Calculated properties

compound; space group; case; measured; theory; remark; result
Ti2HfCN2; P3m1; -1.2% biaxial strain in the (0001) plane; -; DFT (PBEsol); -; average volume per atom 10.1 A^3/atom
Y-Pd compound Y3Pd4; R-3, No. 148; at 2 GPa; -; DFT (LDA); -; DOS near EF (about ±0.4 eV) 0.494 states/eV per atom
Hf2ZrBC2; P3m1, No. 156; under uniaxial strain of +2% in the [0001] direction, other dimensions fixed; -; DFT (PBE); -; "mean NN distance 2.356 angstrom; shortest C–neighbor distance in the first coordination shell 2.323 angstrom; distance from C to its farthest first-shell neighbor 2.355 angstrom"
SiGe; Pm, No. 6; -; -; GFN1-xTB (tight binding); -; average volume per atom 23.1 A^3/atom
Lu2Ge2O5; P-3m1; at 4 GPa; -; DFT (PBE); -; "lattice parameter along the a axis 3.373 angstrom; unit-cell edge length c 12.52 angstrom; crystal density 7.745 g cm⁻³; mean NN distance 2.252 angstrom; shortest Ge–neighbor distance in the first coordination shell 2.374 angstrom; distance from Ge to its farthest first-shell neighbor 2.399 angstrom"
defect chalcopyrite CdGa2Se4; -; -3% biaxial strain parallel to (001), zero out-of-plane strain; unstrained CdGa2Se4 (defect chalcopyrite, I-4): band gap = 2.43 eV (298 K); PBEsol+D3(BJ); -; calculated electronic band gap 1.45 eV
WMoS4 (tungsten molybdenum sulfide); P-6m2, No. 187; at 2 GPa; -; PBE+D3(BJ); -; relative volume variation -3.270 %
ZnTe; F-43m; -; volume = 28.08 Å³/atom (diffraction); DFT (PBE); -; average volume per atom 29.3 A^3/atom
La2ScAlO6 (lanthanum scandium aluminum oxide); P4/mmm, No. 123; at 2 GPa; -; DFT (r2SCAN); -; relative volume variation -1.037 %
GeSiC; P3m1; -; -; MACE-MPA-0 (machine-learned potential); -; average volume per atom 14.2 A^3/atom
Hf2ZrS6 (hafnium zirconium sulfide); R-3, No. 148; (0001) biaxial strain, ε = -1%; -; vdW-DF-cx; -; "strain energy 2.379 meV atom⁻¹; half-trace of the in-plane stress tensor (compression negative) -1.801 GPa"
BaFe2ZrO6 (barium iron zirconium oxide); R3, No. 146; -; -; PET-OMat-S (machine-learned potential); -; "second-order elastic constant C44 42.31 GPa; ν (Hill average) 0.293; vL (polycrystal) 5.926 km/s; polycrystalline transverse sound velocity 3.205 km/s; θD from the mean sound velocity 454.4 K"
ScInAl2O6 (scandium indium aluminum oxide); R3, No. 146; -; -; MACE-MPA-0 (machine-learned potential); -; "second-order elastic constant C44 92.43 GPa; ν (Hill average) 0.261; vL (polycrystal) 7.735 km/s; polycrystalline transverse sound velocity 4.401 km/s; θD from the mean sound velocity 669.5 K"
HfSiO4; Cmmm, No. 65; with the lattice vectors of TiSiO4; unstrained HfSiO4 (amorphous): band gap = 6.0 eV; DFT (PBE); -; calculated electronic band gap 1.80 eV
Hf3Si3N8; Imm2, No. 44; at 4 GPa; -; PET-OMAD-S+D3(BJ) (machine-learned potential); -; average volume per atom 10.6 A^3/atom
Ca3CdO4; Cmmm; -0.5% uniaxial strain along [100]; -; DFT (PBEsol); -; average volume per atom 13.4 A^3/atom
Ta-Ir compound TaIr3; Pm-3m, No. 221; with the lattice vectors of ZrIr3; -; DFT (PBE); -; "DOS near EF (about ±0.2 eV) 0.390 states/eV per atom; mean Fermi velocity ⟨vF⟩ 5.704 10⁵ m/s; Hill shear modulus 183.3 GPa; Young's modulus (Voigt–Reuss–Hill average) 447.5 GPa; second-order elastic constant C11 456.4 GPa; second-order elastic constant C12 172.3 GPa"
rock-salt AgCl; Fm-3m; on the lattice of NaCl; unstrained AgCl (Fm-3m): band gap = 3.2 eV (298 K); DFT (r2SCAN); -; calculated electronic band gap 1.44 eV
GeSi5N8; I-4, No. 82; (110) biaxial strain, ε = +2%; -; DFT (PBE); -; average volume per atom 10.3 A^3/atom
MgSiO3 ilmenite; -; (0001) biaxial strain, ε = -1.5%; -; DFT (r2SCAN); -; lowest ω_opt(Γ) (< 0 if imaginary) 296.9 cm^-1
Nb-Cu compound NbCu5; R-3c, No. 167; -; -; DFT (LDA); -; average volume per atom 12.2 A^3/atom
CuRh2Se4; Fd-3m; +1% biaxial strain in the (110) plane; -; CHGNet 0.3.0 (machine-learned potential); -; "strain energy 0.547 meV atom⁻¹; half-trace of the in-plane stress tensor (compression negative) 0.390 GPa"
ThCr2Si2-type BaPd2As2; -; -; -; DFT (PBEsol); -; E_f -0.76 eV/atom
Cu3Se2 (copper selenide); P4mm, No. 99; -; -; PET-OMAD-S (machine-learned potential); -; lowest ω_opt(Γ) (< 0 if imaginary) 70.21 cm^-1
Mg14CdSb (magnesium cadmium antimonide); P-6m2, No. 187; -; -; DFT (PBEsol); -; E_f -0.05 eV/atom
half-Heusler TbNiSb; -; -; volume = 21.11 Å³/atom (diffraction); DFT (PBEsol); -; average volume per atom 20.5 A^3/atom
Mg3CdZn2O6 (magnesium cadmium zinc oxide); Cm, No. 8; +2% biaxial strain parallel to (001), zero out-of-plane strain; -; PBE0@PBE; -; calculated electronic band gap 3.55 eV
MgBrI; P3m1; -1.6% uniaxial strain along [11-20]; -; PBE+D3(BJ); -; average transverse strain 0.376 %
trigonal PtBi2; P31m, No. 157; +2.4% biaxial strain parallel to (0001), zero out-of-plane strain; -; DFT (PBE); doubtful; strain energy 11.33 meV atom⁻¹
Cr-Fe-Pt-Pd compound CrFePtPd; Pmm2, No. 25; -; -; DFT (PBEsol); -; "lattice parameter along the a axis 2.698 angstrom; lattice parameter b 3.720 angstrom; unit-cell edge length c 5.343 angstrom; crystal density 12.68 g cm⁻³; mean NN distance 2.651 angstrom; shortest Fe–neighbor distance in the first coordination shell 2.648 angstrom"
YPb2TaO6 (yttrium lead tantalum oxide); P4/mmm, No. 123; -; -; HSE06@PBE; -; calculated direct band gap 3.221 eV
SrPbRu2O6 (strontium lead ruthenium oxide); I-42m, No. 121; (110) biaxial strain, ε = +2%; -; WC; -; calculated electronic band gap 0.00 eV